{"compound": "YIn2N3", "space_group": "C2/c, no. 15", "method": "DFT (r2SCAN)", "atomic volume [Å³/atom]": 13.4}
{"compound": "LaAu3SiAl", "space_group": "P2/m, no. 10", "method": "DFT (PBE)", "atomic volume [Å³/atom]": 20.1}
{"compound": "HfTaWC3", "space_group": "C2/c", "method": "PET-MAD-S 1.6 (machine-learned potential)", "atomic volume [Å³/atom]": 11.2}
{"compound": "Pb3S2Se", "space_group": "P-3m1, no. 164", "method": "MACE-MPA-0 (machine-learned potential)", "atomic volume [Å³/atom]": 28.3}
{"compound": "PtNi3GeSi3", "space_group": "Pm, no. 6", "method": "MACE-MPA-0 (machine-learned potential)", "atomic volume [Å³/atom]": 13.3}
{"compound": "Ti2CdP2", "space_group": "P4mm, no. 99", "system": "pressure: 10 GPa", "method": "DFT (PBEsol)", "atomic volume [Å³/atom]": 18.2}
{"compound": "CuPt-ordered InGaSb2", "space_group": "R3m", "method": "WC", "atomic volume [Å³/atom]": 32.0}
{"compound": "TaWCo6", "space_group": "P-6m2, no. 187", "method": "DFT (PBE)", "atomic volume [Å³/atom]": 11.8}
{"compound": "HfNb3Si2C6", "space_group": "P3m1, no. 156", "method": "DFT (r2SCAN)", "atomic volume [Å³/atom]": 13.2}
{"compound": "niobium iron antimonide half-Heusler", "method": "r2SCAN+rVV10", "atomic volume [Å³/atom]": 17.2}
{"compound": "Ta3TiSi8", "space_group": "C222", "method": "DFT (PBEsol)", "atomic volume [Å³/atom]": 14.2}
{"compound": "LiZn2Pt", "space_group": "Fm-3m", "method": "DFT (PBEsol)", "atomic volume [Å³/atom]": 13.6}
{"compound": "PbZnSeTe", "space_group": "Fmmm, no. 69", "system": "pressure: 6 GPa", "method": "DFT (PBEsol)", "atomic volume [Å³/atom]": 22.4}
{"compound": "tetragonal BaNi2As2", "space_group": "I4/mmm, no. 139", "method": "MACE-MPA-0 (machine-learned potential)", "atomic volume [Å³/atom]": 20.2}
{"compound": "rubidium cadmium bromide (RbCdBr3)", "space_group": "Pm-3m, no. 221", "method": "SevenNet-0 (machine-learned potential)", "atomic volume [Å³/atom]": 34.7}
{"compound": "NbTi3Si2Ge2", "space_group": "Pmm2", "method": "PET-MAD-S 1.6 (machine-learned potential)", "atomic volume [Å³/atom]": 15.7}
{"compound": "Sc2InN3", "space_group": "P-3m1, no. 164", "system": "pressure: 4.5 GPa", "method": "DFT (PBE)", "atomic volume [Å³/atom]": 11.8}
{"compound": "GaAlNAs", "space_group": "P3m1, no. 156", "method": "DFT (PBEsol)", "atomic volume [Å³/atom]": 16.5}
{"compound": "MgZn7O8", "space_group": "Pm", "system": "+0.8% biaxial strain in the (010) plane", "method": "PET-OMat-S (machine-learned potential)", "atomic volume [Å³/atom]": 12.5}
{"compound": "Ru3RhCo2Al6", "space_group": "Cmmm, no. 65", "system": "(001)-plane biaxial strain: +0.8%", "method": "PET-OMat-S (machine-learned potential)", "atomic volume [Å³/atom]": 13.1}
{"compound": "MgSnN2", "space_group": "P3m1", "system": "at 5 GPa", "method": "DFT (LDA)", "atomic volume [Å³/atom]": 13.2}
{"compound": "Sr2BiNbO6", "space_group": "I4/m, no. 87", "system": "pressure: 5 GPa", "method": "DFT (PBEsol)", "atomic volume [Å³/atom]": 14.1}
{"compound": "In2NSb", "space_group": "R3m, no. 160", "method": "DFT (PBEsol)", "atomic volume [Å³/atom]": 23.5}
{"compound": "BaBeTe2", "space_group": "P3m1, no. 156", "method": "DFT (LDA)", "atomic volume [Å³/atom]": 33.8}
{"compound": "Cs2ScAgCl6", "space_group": "P4/mmm, no. 123", "method": "PET-OMat-S (machine-learned potential)", "atomic volume [Å³/atom]": 30.7}
{"compound": "wolframite-type ScNbO4", "space_group": "P2/c", "system": "-2% biaxial strain in the (001) plane", "method": "PET-OMAD-S (machine-learned potential)", "atomic volume [Å³/atom]": 11.2}
{"compound": "HfZr3Se8", "space_group": "I-42m", "method": "DFT (PBEsol)", "atomic volume [Å³/atom]": 23.3}
{"compound": "Ti2CoAl3", "space_group": "P4mm, no. 99", "method": "DFT (PBEsol)", "atomic volume [Å³/atom]": 14.4}
{"compound": "ZrOS", "space_group": "P213", "method": "PET-MAD-S 1.6 (machine-learned potential)", "atomic volume [Å³/atom]": 15.6, "measured": "volume 15.40 Å³/atom (diffraction)"}
{"compound": "ordered AlP0.25As0.75", "space_group": "Pmm2, no. 25", "method": "DFT (LDA)", "atomic volume [Å³/atom]": 21.8}
{"compound": "Li4CaCdSn2", "space_group": "R-3m", "method": "vdW-DF-cx", "atomic volume [Å³/atom]": 20.1}
{"compound": "MgCrO4", "space_group": "Cmcm", "method": "DFT (PBEsol)", "atomic volume [Å³/atom]": 12.1, "measured": "volume 11.78 Å³/atom (diffraction)"}